Co5CrO8 (R-3m) by PBE+U → net magnetic moment μ 0.0 μB/atom
CsCl-type cesium iodide by DFT (r2SCAN) → calculated smallest direct gap 4.596 eV [expt.: band gap 6.2 eV]
rutile molybdenum dioxide (P4₂/mnm), uniaxially strained by -2% along [110] by DFT-LDA → density of electronic states g(E) within roughly 0.2 eV on either side of the Fermi level 0.691 states/eV per atom, degree of spin polarisation around EF 22.56 %, largest atomic spin magnetic moment 1.391 μB
Al₄NiPt₃ (R3), ε_biax = +1% in the (0001) plane, all other strains zero by PET-OMAD-S (machine-learned potential) → wavenumber of the lowest-lying optical phonon at the Brillouin zone centre (negative if imaginary) 88.23 cm⁻¹
Mg4SSeTe2 (P-42m) by DFT-LDA → wavenumber of the lowest-lying optical phonon at the Brillouin zone centre (negative if imaginary) 56.31 cm⁻¹
AlTaO₄ (aluminum tantalate) (P2/c) by DFT (PBE) → ΔE relative to P-4m2 -204.5 meV/atom
WTaAs₂ (Pmm2), uniaxially strained by -0.5% along [001] by DFT (PBEsol) → density of electronic states g(E) within roughly 0.2 eV on either side of the Fermi level 0.406 states/eV per atom, average band velocity magnitude at EF 4.477 10⁵ m/s, E_strained − E_unstrained 0.248 meV/atom, tension-positive uniaxial stress -1.040 GPa
AgCuS (silver copper sulfide) (Cmcm), uniaxially strained by -2.4% along [100] by HSEsol → calculated VBM–CBM gap 0.8 eV [expt.: unstrained AgCuS (room-temperature orthorhombic (beta), Cmc21): band gap 0.9 eV (optical diffuse reflectance)]
SnSr₆GeO₂ (Imm2) by BLYP+D3(BJ) → E_f -1.9 eV atom⁻¹
tetrataenite (FeNi) by PET-OMat-S (machine-learned potential) (remark: without LO-TO splitting) → ω_max(Γ) 284 cm⁻¹
Au₄CsSe₃ (P4/mmm) by DFT (r2SCAN) (remark: doubtful: it includes the strain energy of another functional's geometry) → E_f -0.1 eV atom⁻¹
VCoTl₂F₇ (Imma) by PBE+U → E_f -2.6 eV atom⁻¹
Bi₂AlIn (F-43m) by MACE-MPA-0+D3(BJ) (machine-learned potential) → incompressibility 41 GPa
cubic strontium hafnate (Pm-3m) by DFT (r2SCAN) → ρ_calc 7.536 g/cm³, nearest-neighbor distance averaged over all atoms 2.223 Å, cell length a 4.106 Å, shortest interatomic distance involving Hf 2.053 Å [expt.: a = 4.08 Å (perovskite, cubic perovskite cell); SrHfO3 (perovskite): density 7.74 g/cm³ (from unit-cell volume)]
C15 Zn₂Zr (Fd-3m) by WC → density of electronic states g(E) within roughly 0.2 eV on either side of the Fermi level 1.275 states/eV per atom
GdSiNO₂ (P6₃/mcm) by PBE+U → net magnetic moment μ 1.3 μB/atom
In₅AlAs₆ (Cm), [010] axis strained by +2%, remaining dimensions unchanged by PBE+D3(BJ) → E_strained − E_unstrained 3.229 meV/atom, tension-positive uniaxial stress 1.860 GPa
GeSi₂O₆ (C2), uniaxially strained by -2.4% along [001] by DFT (PBE) → calculated smallest direct gap 4.766 eV
ZrGeSi (P2), under an applied pressure of 8 GPa by RPBE → density of electronic states g(E) within roughly 0.4 eV on either side of the Fermi level 0.332 states/eV per atom
Re₄Y₂SiGeC₂ (Amm2), under an applied pressure of 6 GPa by DFT (r2SCAN) → calculated VBM–CBM gap 0.0 eV
Pb₃Si₂C₃ (P3m1) by DFT (r2SCAN) → density of electronic states g(E) within roughly 0.2 eV on either side of the Fermi level 0.310 states/eV per atom
cubic calcium zirconate by DFT (r2SCAN) → ρ_calc 4.274 g/cm³, nearest-neighbor distance averaged over all atoms 2.228 Å, cell length a 4.115 Å, average nearest-neighbor distance at the 12-coordinate Ca site 2.909 Å [expt.: a = 4.02 Å (diffraction); CaZrO3 (perovskite type, Pnma): density 4.621 g/cm³ (X-ray cell volume)]
CuPd₃ (Pmmm) by EAM (force field) (remark: without LO-TO splitting) → ω_max(Γ) 225 cm⁻¹
AlCrTi₄N₂ (P-6m2) by MACE-MPA-0 (machine-learned potential) (remark: without LO-TO splitting) → ω_max(Γ) 504 cm⁻¹